Computed values

Compound  Symmetry  System  Theory  Remark  Result  lab value
IrCo8  I4/mmm, no. 139  under 12 GPa pressure  PBEsol  -  ΔV/V -4.288 %  -
MnRhBi3  Cmmm  -  r2SCAN  -  unit-cell parameter a 8.938 angstrom; cell parameter along the b axis 14.01 angstrom; cell length c 4.128 angstrom; calculated density 10.08 g/cm3; ⟨dNN⟩ 2.768 angstrom  a = 8.849, b = 13.674, c = 4.13 Å (orthorhombic layered, 293 K, powder X-ray diffraction, on the paper's own axes)
In2GaSb3  C2/m, no. 12  -  PET-OMat-S (machine-learned potential)  -  enthalpy of formation 0.02 eV/atom  -
Zn5SeTe4  I-4m2, no. 119  -  r2SCAN  -  V/N 27.3 Å^3/atom  -
GaSnBi2  Fm-3m, no. 225  -  PBEsol  doubtful  average electron speed at the Fermi level 9.812 10⁵ m/s  -
Ba2PbSe4  I4/mmm, no. 139  -  OFR2  doubtful: it includes the strain energy of another functional's geometry  enthalpy of formation -1.20 eV/atom  -
Rh10SnGe5  Pm  +1.5% biaxial strain in the (001) plane  PBEsol  -  V/N 14.3 Å^3/atom  -
Na2BrI  R-3m, no. 166  -  GW (G₀W₀@PBEsol)  -  calculated band-gap energy 5.48 eV  -